Computed values

Q: What does r2SCAN give for La3Al [Pmmn]?
A: The average volume per atom is 31 Å³ per atom.

Q: What does r²SCAN+D4 give for As₂Te₁₀Cl₄ [No. 1]?
A: The average volume per atom is 35 Å³ per atom.

Task: estimate the PBE result for NiAs-type cobalt(II) sulfide.
Answer: average volume per atom 12 Å³ per atom
In the lab, it shows a volume of 12.66 Å³/atom (diffraction).

Q: What does r²SCAN+rVV10 give for CaHf₃O₆F₂ [No. 13]?
A: The average volume per atom is 12 Å³ per atom.

Task: estimate the r2SCAN result for KLi₂LaAs₂ [No. 164].
Answer: average volume per atom 25 Å³ per atom

Q: What does r²SCAN+rVV10 give for CsRbO [No. 62]?
A: The average volume per atom is 25 Å³ per atom.

Q: What does r2SCAN give for Ba₂NiGe₃ [No. 189]?
A: The average volume per atom is 26 Å³ per atom.

Task: estimate the r²SCAN+rVV10 result for LiVN₂ [No. 43].
Answer: average volume per atom 9 Å³ per atom

Q: What does r2SCAN give for LaMn₂GeSi [No. 107]?
A: The average volume per atom is 19 Å³ per atom.

Task: estimate the PBE result for Os₄PbB₄ [No. 86].
Answer: average volume per atom 13 Å³ per atom

Task: estimate the r2SCAN result for Na2FeTeO6 [C2/c].
Answer: average volume per atom 12 Å³ per atom

Task: estimate the r2SCAN result for Sc₃Ni₂CuGa₃ [No. 189].
Answer: average volume per atom 16 Å³ per atom

Q: What does r²SCAN+rVV10 give for Hg₇O₆Cl₂ [No. 2]?
A: The average volume per atom is 18 Å³ per atom.

Q: What does PBE give for Mg₃Mn₅O₁₂ [No. 1]?
A: The average volume per atom is 10 Å³ per atom.

Q: What does r²SCAN+U give for Sr₂TiReO₆ [No. 124]?
A: The average volume per atom is 12 Å³ per atom.

Task: estimate the r2SCAN result for Li₂MnBr₄ [No. 65].
Answer: average volume per atom 24 Å³ per atom

Q: What does r2SCAN give for RbScS₂ [No. 166]?
A: The average volume per atom is 24 Å³ per atom.
In experiments on it, the volume is 23.98 Å³/atom (293 K, diffraction).

Q: What does PBE give for ThCr2Si2-type SrCo₂Si₂?
A: The average volume per atom is 17 Å³ per atom.

Q: What does r2SCAN give for Li₃Sb₅O₁₃ [No. 1]?
A: The average volume per atom is 13 Å³ per atom.

Task: estimate the r2SCAN result for FeCo₂P₆ [No. 14].
Answer: average volume per atom 13 Å³ per atom

Q: What does r²SCAN+D4 give for SbSe2I7 [P21/m]?
A: The average volume per atom is 39 Å³ per atom.

Task: estimate the vdW-DF-cx result for Bi₅Br₇ [No. 8].
Answer: average volume per atom 35 Å³ per atom

Task: estimate the r²SCAN+rVV10 result for Ba4(Se2)(HF2)2F4 [I4/mmm].
Answer: average volume per atom 20 Å³ per atom

Task: estimate the r2SCAN result for UIr2Be2 [I4/mmm].
Answer: average volume per atom 15 Å³ per atom